Simulation summary

Q: What does HSEsol give for Y4Ge2BrCl3 [R3m, no. 160]?
A: The volume is 27.8 Å³ per atom.

Q: What does r2SCAN+rVV10 give for K2O2 (dipotassium peroxide) [Cmce, no. 64]?
A: The volume is 18.4 Å³ per atom.
Experimentally, it has a volume of 19.10 Å³/atom (diffraction).

Q: What does r²SCAN give for SrRb2F4 [Cmce, no. 64]?
A: The volume is 22.0 Å³ per atom.

Task: estimate the r²SCAN result for Na2GeRuO6 [P1, no. 1].
Answer: volume 11.8 Å³ per atom

Task: estimate the r2SCAN+rVV10 result for Au2I5Br [P1, no. 1].
Answer: volume 36.0 Å³ per atom

Task: estimate the r²SCAN result for Mg5Li2Ge3 [P3m1, no. 156].
Answer: volume 19.5 Å³ per atom

Task: estimate the r²SCAN result for VU2C3 [R-3m, no. 166].
Answer: volume 12.5 Å³ per atom

Task: estimate the r²SCAN result for Ca2Tl2O5 [Cmc21, no. 36].
Answer: volume 14.1 Å³ per atom

Task: estimate the r²SCAN result for LiCuMnS2 [Pccm].
Answer: volume 17.7 Å³ per atom

Task: estimate the r²SCAN result for Ni2LiSi2 [P-3m1, no. 164].
Answer: volume 11.9 Å³ per atom

Q: What does r2SCAN+U give for Fe3NiO6 [Pc, no. 7]?
A: The volume is 9.9 Å³ per atom.

Task: estimate the r²SCAN result for MoN (molybdenum mononitride) [I41md, no. 109].
Answer: volume 10.1 Å³ per atom
Experimentally, MoN (P63mc) has a volume of 10.01 Å³/atom (diffraction).